Computed values

According to vdW-DF2, the (110) surface of thortveitite-type indium germanate (t_film = 15.7 Å) has a conduction band minimum below the vacuum level of 6.13 eV.
At the GGA-PBEsol level, the (010) surface of Ge2Sb2Te5 in Cm (12.0 Å film) shows an E_surf of 0.23 J m-2.
At the PET-OMat-S (machine-learned potential) level, Br5 Cl5 Cs1 Rb1 Sn4 in P1, #1 shows a transverse wave speed cT in a polycrystalline solid of 1.051 km s⁻¹ and a Debye temperature ΘD from the average sound velocity of 105.7 K.
At the GGA-PBEsol level, the (010) surface of Co1 P1 Zr2 in P2_1/m, #11 (t_film = 7.3 Å) shows a density of states N(E) averaged over approximately EF ± 0.2 eV of 0.897 states/eV per atom.
According to GGA-PBE, O12 P3 Rb1 Sn4 in F-43c, #219 has an E_form of -1.96 eV atom⁻¹.
According to rev-vdW-DF2, Nb3 S5 Se1 in Cm, #8 has an E_form of -1.17 eV atom⁻¹.
According to LDA, Cl2 H4 Mn1 O2 in C2/m, #12 (remark: not the ground state) has a maximum site-projected spin moment of 4.797 Bohr magnetons.
At the PW91 level, Al substituting for Si in ZnSiO3 in R32 (25% Al) shows a calculated maximum bandgap in the neighbourhood of the Fermi energy of 3.549 eV and a calculated gap between the highest occupied and lowest unoccupied levels of 0.000 eV.
According to GGA-PBE, Al2 C1 S1 in P3m1, #156 has an E_form of -0.47 eV atom⁻¹.
Experiment gives unstrained TiS2 (CdI2 type, P-3m1) a = 3.4, c = 5.69 Å. At the PBE+D3(BJ) level, 1T-titanium(IV) sulfide in P-3m1, #164 ((0001) biaxial strain, ε∥ = +3%) shows an a-axis length of 3.458 angstrom and a lattice parameter c of 5.448 angstrom.
At the PET-MAD-S 1.6 (machine-learned potential) level, the (110) surface of WAs2 in C2/m (6.2 Å film) shows an E_surf of 1.19 J m-2.
At the GGA-PBEsol level, In5AlP6 in P-4m2 shows an a-axis length of 4.109 angstrom and a lattice parameter c of 17.40 angstrom.
At the HSE06 level, a 2D sheet of Hf4 S7 Se1 shows a calculated bandgap energy of 1.76 eV.
At the GGA-PBE level, neutral V_C in C1 Hf1 Mo1 N1 in P3m1, #156 (36-atom supercell, elemental reference states) shows a defect formation enthalpy ΔHf of 0.87 eV.
At the GGA-PBE level, the (010) surface of Ge3 Pb1 Si2 in Imm2, #44 (t_film = 6.1 Å) shows a work function φ of 4.55 eV.
According to MACE-MPA-0+D3(BJ) (machine-learned potential), a 2D sheet of As2 S8 Ti1 Zn1 in C2, #5 (layer number N = 1) has a cleavage energy Ecl of 0.35 J m-2.
According to PBE+D3(BJ), a 2D sheet of Mo1 S4 W1 in Cm, #8 (2-layer slab) has a cleavage energy Ecl of 0.56 J m-2.
At the PBE+D3(BJ) level, a sheet of GaTeCl in Pnnm (2 layers) shows an ionization potential of 6.46 eV.
According to GGA-PBEsol, Ge substituting for Ga in zinc-blende GaN in F-43m (1 in 16) has an a-axis length of 4.514 angstrom, a mean dopant–neighbour distance over the 4 closest atoms of 1.901 angstrom and a relative variation of the volume per atom of 1.021 %.
According to PET-MAD-S 1.6 (machine-learned potential), the (11-20) surface of Cd1 Mg1 S1 Te1 in P3m1, #156 (t_film = 6.5 Å) has an E_surf of 0.35 J m-2.
According to rev-vdW-DF2, Ga_Mg (site 1 of 2) in Cd1 Mg2 O4 Sn1 in Pm, #6 (site fraction 1/8) has a substitution energy E_sub of 2.59 eV.
At the GGA-PBE level, As substituting for Sn (site 1 of 2) in Cu3Sn2Bi in P-3m1 (25% As) shows a density of states N(E) averaged over approximately EF ± 0.4 eV of 0.397 states/eV per atom.
Experiment gives SnTe (cubic, Fm-3m) an electron affinity of 4.5 eV (298 K). At the GGA-PBE level, the (110) surface of rock-salt tin monotelluride in Fm-3m, #225 (t_film = 4.5 Å) shows a conduction band minimum below the vacuum level of 3.77 eV.
According to revPBE, the (010) surface of Ge1 S2 Sn1 in Cm, #8 (t_film = 3.9 Å) has a calculated bandgap energy of 1.30 eV.
According to PET-MAD-S 1.6 (machine-learned potential), the (110) surface of Al1 Ga1 N3 Sc1 in I4mm, #107 (t_film = 6.5 Å) has an E_surf of 1.20 J m-2.
At the GGA-PBEsol level, Ba4 Hf1 O12 Ti1 Zr2 in I4mm, #107 (remark: doubtful) shows a hole effective mass (harmonic mean over directions) of 1.242 m_0.
In the lab, Li3P (P63/mmc) shows a volume of 14.63 Å³/atom (167 K, diffraction). According to GGA-PBEsol, Li3P in P6/mmm has a volume per atom of 19.4 Å3/atom.
According to PBE+D3, the (11-20) surface of Al1 Cd1 In1 O4 in R3m, #160 (t_film = 6.7 Å) has a conduction band minimum below the vacuum level of 4.77 eV.
According to GGA-PBEsol, N_P in Al1 Ga1 P2 in P-4m2, #115 (site fraction 1/16) has an a-axis length of 3.811 angstrom, a lattice parameter c of 5.382 angstrom, a mean dopant–neighbour distance over the 4 closest atoms of 2.009 angstrom and a relative variation of the volume per atom of -3.713 %.
At the GGA-PBEsol level, the (110) surface of B2 CaCd (t_film = 10.7 Å) shows a work function φ of 3.22 eV.
According to GGA-PBEsol, the (11-20) surface of Ga1 N2 Sc1 in P3m1, #156 (t_film = 8.4 Å) has an E_surf of 1.45 J m-2.
At the GGA-PBE level, a (100) thin film of indium bismuthide (about 12 Å thick, with antimony in place of the outermost bismuth) shows a density of states N(E) averaged over approximately EF ± 0.2 eV of 0.436 states/eV per atom.